| compound | space group | system | expt. | functional | remark | computed energy gap [eV] |
|---|---|---|---|---|---|---|
| aluminum(001) | P4₁32, No. 213 | 6.9 Å film | bulk Al (Fm-3m): band gap 0 eV (a metal, no gap) | r2SCAN+D4 | - | 0.0 |
| PdAu3Cu2In3 | P-62m | (10-10) surface, 13.2 Å film | - | HSE06 | - | 0.0 |
| Hf₃In₃Ti₂ | P6₃/mcm, No. 193 | - | - | HSE06 | - | 0.0 |
| Br₆Cs₂PbSn | P4/m, No. 83 | - | - | mBEEF | - | 1.6 |
| Ag₃C₄CuN₄O₄ | P1̄, No. 2 | - | - | HSE06+D3(BJ) | - | 3.3 |
| stannite copper cadmium germanium selenide | - | - | band gap 1.29 eV (300 K) | HSEsol | - | 0.8 |
| Pd6AlIn | Fm-3m | - | - | HSE06 | - | 0.0 |
| GaIr₂SiY(100) | P4/nmm, No. 129 | 6.1 Å film | - | HSE06 | - | 0.0 |
| AgBiIn(110) | F4̄3m, No. 216 | 7.2 Å film | - | HSE06 | - | 0.0 |
| Ca4PdIn | C2/c | (110) surface, 14.5 Å film | - | HSE06 | - | 0.0 |
| Ag₄SbSn | P4/mmm, No. 123 | - | - | HSE06 | - | 0.0 |
| IrRhW | - | (010) slab, about 9 Å thick (on the ordered crystal's own axes) | - | r²SCAN | - | 0.0 |
| RbScTe₂(112̄0) | P6₃/mmc, No. 194 | 10.6 Å film | - | r²SCAN | - | 1.3 |
| AsNV₂ | P6₃/mmc, No. 194 | - | - | LDA | - | 0.0 |
| LaBiTe | Pnma | - | - | HSE06 | - | 0.5 |
| SbSeCl | P3m1 | - | - | HSE06+D3(BJ) | - | 1.5 |
| Ca₂Pd₆Sb | C2/m, No. 12 | - | - | v2-sregTM | - | 0.0 |
| CuTa₂W | - | (110) slab, about 9 Å thick, with Ag for the outermost Cu | - | HISS | - | 0.0 |
| Ag₇In₆ | R3̄m, No. 166 | - | - | BEEF-vdW | - | 0.0 |
| Al₄CoCu₂ | Cm, No. 8 | - | - | r²SCAN | - | 0.0 |
| CGeY₃ | Cmcm, No. 63 | - | - | r2SCAN+SOC | - | 0.0 |
| CrTa₃ | - | (110) slab, about 9 Å thick, with Mn for the outermost Cr | - | r²SCAN | - | 0.0 |
| NpSe₃ | P2₁/m, No. 11 | freestanding sheet, 1 layer | - | HSE06+D3(BJ) | doubtful | 0.9 |
| tau-manganese aluminum | - | - | - | SOGGA | - | 0.0 |